crystal; symmetry; case; functional; remark; top zone-centre optical mode [cm-1]; experiment
Ru2Al3; P-3m1; -; MACE-MPA-0 (machine-learned potential); without LO-TO splitting; 342; -
Cs2SrZnBi2; P-4m2; -; SevenNet-l3i5 (machine-learned potential); without LO-TO splitting; 133; -
NbAs; I41md; +2% equibiaxial strain in (110); PBEsol; without LO-TO splitting; 273; unstrained NbAs (non-centrosymmetric body-centred tetragonal (NbAs type), I41md): highest zone-centre phonon 268.2 cm⁻¹ (single crystal, 300 K, polarized micro-Raman)
YAuSe2; C2/m; -; PET-OMAD-S (machine-learned potential); without LO-TO splitting; 256; -
GdYIr3Ga; R3m; at p = 12 GPa; r2SCAN; without LO-TO splitting; 307; -
CaPN; P21/m; -; PBEsol; without LO-TO splitting; 949; -
Pb3HfTi2O9; P4mm; -; MACE-MPA-0 (machine-learned potential); without LO-TO splitting; 877; -
3R-WS2; -; -1.6% [1-100] uniaxial strain; optB88-vdW; without LO-TO splitting; 427; unstrained WS2 (P63/mmc): highest zone-centre phonon 438.3 cm⁻¹ (powder, 300 K, infrared reflectance)
Pd2B; Pnnm; +2% [001] uniaxial strain; PET-OMat-S (machine-learned potential); without LO-TO splitting; 558; -
Pt2AgZn; P4/mmm; at p = 6 GPa; vdW-DF2; without LO-TO splitting; 205; -
HfTaCoNi; Amm2; -; HSE12s; without LO-TO splitting; 242; -
BaAuZn2Si; I4mm; -; vdW-DF3-opt2; without LO-TO splitting; 250; -
Ca6AgAuAl4; I4/mmm; -; PBEsol; without LO-TO splitting; 239; -
In4AsP3; Pm-3m; +2% [110] uniaxial strain; PBEsol; without LO-TO splitting; 246; -
VRh; Pm-3m; -; PET-OMat-S (machine-learned potential); without LO-TO splitting; 87; -
Ti; P6/mmm; +1.5% uniaxial strain along [0001]; PET-MAD-S 1.6 (machine-learned potential); without LO-TO splitting; 212; -
BaSnBiTaO6; Cm; -; SevenNet-0 (machine-learned potential); without LO-TO splitting; 720; -
Cs2KAc3Te6; C2/m; -; PBEsol; without LO-TO splitting; 119; -
MgZn2O3; Pmn21; -; PBEsol; without LO-TO splitting; 588; -
H; I4/mmm; at p = 3 GPa; rVV10; without LO-TO splitting; 4403; H2 (P63/mmc) at ambient pressure: highest zone-centre phonon 4150 cm⁻¹ (coherent Raman spectroscopy of the Q1(0) vibron)
KLi2BiS4; I-42m; -; HSE06; without LO-TO splitting; 345; -
Cu2CdGeSSe3; Cm; at 2 GPa; r2SCAN; without LO-TO splitting; 353; -
MoPt2Co; P4/mmm; -; SevenNet-l3i5 (machine-learned potential); without LO-TO splitting; 226; -
ZnIn4N4S; R3m; -1% biaxial strain in the (0001) plane; PBEsol; without LO-TO splitting; 597; -
Zr4Nb3; I4/mmm; -; r2SCAN; without LO-TO splitting; 178; -
PtAg2Cu3; P2/m; -; SevenNet-l3i5 (machine-learned potential); without LO-TO splitting; 224; -
Tl2HfBr2I4; C2/m; -; PET-OMat-S (machine-learned potential); without LO-TO splitting; 191; -
zinc-blende ZnS; -; -2% [001] uniaxial strain; PBEsol+U+D3(BJ)-ATM; without LO-TO splitting; 298; unstrained ZnS (F-43m): highest zone-centre phonon 277 cm⁻¹ (Raman scattering at room temperature)
CuAg8; I4/mmm; -; MACE-MPA-0 (machine-learned potential); without LO-TO splitting; 141; -
ScMnAsO; P4/nmm; +0.5% equibiaxial strain in (001); PBEsol; without LO-TO splitting; 548; -
TiMo3S6Te2; P3m1; -; r2SCAN+D3(BJ); without LO-TO splitting; 448; -
LaFI2; P63/mmc; -; r2SCAN+D3(BJ); without LO-TO splitting; 265; -